## Ba2Si3O8 (P21)
GW (G₀W₀@PBEsol) results
calculated energy gap: 6.73 eV

## PdTeO3 (P2_1/m)
evGW0@PBEsol results
calculated energy gap: 1.61 eV

## Be4ZnTe5 (I-4m2)
DFT-r2SCAN results
mean atomic volume: 23.8 Å³/atom

## SeOH2 (Pca2_1)
r2SCAN+D3(BJ) results
hole effective mass mh* harmonically averaged over directions: 3.228 mₑ

## NiPtBi3 (P2_1/m), ε_[001] = +1.5%, uniaxial
DFT (LDA) results
electronic density of states near the Fermi level (within about 0.2 eV): 0.491 states/eV per atom

## ordered Ga0.5Al0.5N (Pca2_1)
DFT (LDA) results
hole effective mass mh* harmonically averaged over directions: 0.626 mₑ

## RuSi (P4/nmm)
DFT-r2SCAN results
ΔEf: -0.48 eV/atom
experiment: RuSi (phase not stated): formation enthalpy = -67 kJ/mol (298 K)

## Ca2VO4 (Pbam), moments aligned ferromagnetically
DFT-PBEsol results
net magnetic moment μ: 0.14 μB/atom

## SiP4Se7 (P-3m1)
rVV10 results
compression modulus: 46 GPa

## Pb3Sn2SSe4 (R3m), -4.5% isotropic strain within the (0001) plane
DFT-PBEsol results
mean atomic volume: 25.9 Å³/atom

## Rb2SiAsP (Ima2)
DFT-r2SCAN results
hole effective mass mh* harmonically averaged over directions: 0.852 mₑ

## Pb3Se4 (C2/m)
DFT-HSE06 results
electronic density of states near the Fermi level (within about 0.2 eV): 0.397 states/eV per atom

## AgInSe2 (P42/m)
DFT-r2SCAN results
C13: 3.39 GPa
C33: 41.10 GPa
C44: 0.84 GPa
ν (Hill average): 0.330

## ordered Sr0.2Ca0.8Ag (P4/mmm), -1% isotropic strain within the (001) plane
HISS results
electronic density of states near the Fermi level (within about 0.2 eV): 0.590 states/eV per atom

## MnI2 (manganese(II) iodide) (C2/m)
rVV10 results
calculated energy gap: 1.17 eV
experiment: MnI2 (P-3m1): band gap = 4.4 eV (film, 1 layer, scanning tunnelling microscopy and spectroscopy)

## CsPbH (P2_1/m)
PET-MAD-S 1.6 (machine-learned potential) results
compression modulus: 10 GPa

## YAl2Hf3C5N (P1), using the YSc2Hf3C5N cell parameters
DFT-r2SCAN results
electronic density of states near the Fermi level (within about 0.4 eV): 0.401 states/eV per atom

## Ba2CN2H2 (P-3m1)
DFT-PBEsol results
isotropic shear modulus μ (Hill approximation): 9.04 GPa
VRH Young's modulus: 25.29 GPa
C11: 64.74 GPa
C12: 27.96 GPa
C13: 29.97 GPa

## LaAu2GaO4 (C2/m)
DFT-PBEsol results
ΔEf: -1.60 eV/atom

## CoFe5 (Amm2)
DFT-r2SCAN results
electronic density of states near the Fermi level (within about 0.2 eV): 0.994 states/eV per atom
spin polarisation of the electronic states near the Fermi level: -75.22 %
max. atomic spin moment ms: 2.602 μB

## Os6BSi2 (P-62m)
DFT-PBEsol results
ΔEf: 0.02 eV/atom

## RuAl3 (P6_3/mmc), +1% isotropic strain within the (11-20) plane
vdW-DF3-opt2 results
electronic density of states near the Fermi level (within about 0.2 eV): 0.255 states/eV per atom

## IrAuCd2In2 (P4/mmm)
MACE-MPA-0 (machine-learned potential) results
C44: 14.23 GPa
ν (Hill average): 0.395
longitudinal sound speed in the polycrystalline material: 2.875 km s⁻¹
polycrystalline transverse sound velocity: 1.196 km s⁻¹
Debye characteristic temperature from elastic data: 141.2 K

## CsAgCdS2 (I-4m2)
DFT-r2SCAN results
calculated minimum direct energy gap: 1.437 eV
experiment: CsAgCdS2 (alloy, I4/mmm): band gap = 2.42 eV (diffuse reflectance)